Computed values

[PBE+D3(BJ)] 2H-WSSe (space group P6₃mc), two-dimensional (2D) nanosheet, 3 monolayers: calculated minimum direct band gap = 0.566 eV; vs measured: WSSe (alloy, P63/mmc): optical gap 1.77 eV (1 layer, micro-photoluminescence peak)
[DFT-HSE06] ZrGeTe4 (space group Cmc21), sheet, 2 layers: valence band maximum below the vacuum level = 4.98 eV
[PBE+D3(BJ)] Hf₂VS₆ (space group C2/m), two-dimensional (2D) nanosheet, 1 monolayer: cleavage energy = 0.44 J/m2
[DFT-PBEsol] PaPt₃(0001) surface (space group P6₃/mmc), film 10.1 angstroms in thickness: E_vac − EF = 4.40 eV
[PET-MAD-S 1.6 (machine-learned potential)] ordered Ga₀.₈Al₀.₂P (space group Imm2): bulk modulus B0 = 79 GPa
[PET-OMat-S (machine-learned potential)] In₃Al₃P₃SbAs₂ (space group P31m): bulk modulus B0 = 58 GPa
[PET-MAD-S 1.6 (machine-learned potential)] NaSbN₂ (space group I-42d): stiffness matrix element C44 = 57.77 GPa, largest normal-mode wavenumber at the simulation cell's Brillouin-zone center = 776.9 cm^-1, Poisson's ratio νH in the Hill approximation = 0.289, polycrystalline longitudinal sound velocity = 4.984 km/s, transverse acoustic velocity vT in polycrystalline form = 2.713 km/s, Debye temperature from elastic constants = 360.9 K
[DFT-PBE] Mg3Au, (0001) film, about 8 Å thick, with Al for the outermost Mg: electronic density of states near the Fermi level (within about 0.2 eV) = 0.308 states/eV per atom
[DFT-r2SCAN] Ca₂Be₄As₃P (space group P1), neutral P antisite on the As site (P_As) (site 3 of 3), 50 atoms per supercell: calculated max. energy gap near EF = 0.942 eV, calculated ε(lowest unoccupied) − ε(highest occupied) = 0.942 eV
[DFT-PBEsol] WAs₂(100) surface (space group C2/m), film 16.0 angstroms in thickness: E_vac − EF = 4.66 eV
[PBE+D3(BJ)] Hf2TiS6 (space group C2/m), sheet, 2 layers: EA = 5.61 eV
[DFT (LDA)] GaAlO3 (space group R-3), (11-20) surface, 9.8 Å film (remark: doubtful: it includes the strain energy of another functional's geometry): E_surf = 2.08 J/m2